DFT results

crystal  symmetry  measured  method  cell volume per atom [A^3/atom]
LaCu$_2$InO$_5$  No. 7  -  DFT-r2SCAN  13.4
alpha-Sr2CrO4  I4/mmm  Sr2CrO4 (Pna21): volume = 14.80 Å³/atom (diffraction)  DFT-r2SCAN  12.8
Sn$_3$Si$_3$Bi  No. 1  -  DFT-r2SCAN  29.4
SrMn2Ge  C2/m  -  DFT-r2SCAN  21.9
LiInSe2  Pna21  -  DFT-HSE06  26.4
vanadium nitride (VN)  No. 139  VN (Fm-3m): volume = 8.82 Å³/atom (293 K, diffraction)  DFT-r2SCAN  8.9
Ti8Si  Cm  -  DFT-r2SCAN  16.7
Ba$_2$HfNbTe$_6$  No. 10  -  DFT-r2SCAN  35.4
Re$_2$RuZn$_2$P$_3$  No. 26  -  r2SCAN+rVV10  13.9
Ag2CuSbO4  P-1  -  r2SCAN+rVV10  13.5
CaMn$_2$GeN$_4$  No. 63  -  DFT-r2SCAN  11.0
Cu$_3$Nb$_2$N$_3$S  No. 1  -  r2SCAN+rVV10  11.9
claudetite (arsenic trioxide)  No. 14  volume = 15.30 Å³/atom (diffraction)  HSE06+D3  15.8
SnIrS$_4$  No. 12  -  r2SCAN+rVV10  22.9
MnTiO$_4$  No. 65  -  r2SCAN+U  9.9
BaFe$_2$TeO$_6$  No. 36  -  DFT-r2SCAN  13.6
InNbO$_3$  No. 148  -  DFT-r2SCAN  17.7
Co$_5$Ge$_3$  No. 15  -  DFT-r2SCAN  12.1
Mg$_5$CrAs$_4$  No. 12  -  r2SCAN+rVV10  21.0
MgSc$_2$TaS$_6$  No. 74  -  r2SCAN+rVV10  21.2
Cu$_2$Be  No. 227  -  DFT-r2SCAN  10.3
TiNi$_2$Si$_2$Bi  No. 194  -  DFT-r2SCAN  15.9
Zn3Mo2O9  P21/m  volume = 14.68 Å³/atom (diffraction)  DFT-r2SCAN  14.6
aluminum nitride (AlN)  No. 223  AlN (P63mc): volume = 10.43 Å³/atom (diffraction)  DFT-r2SCAN  12.6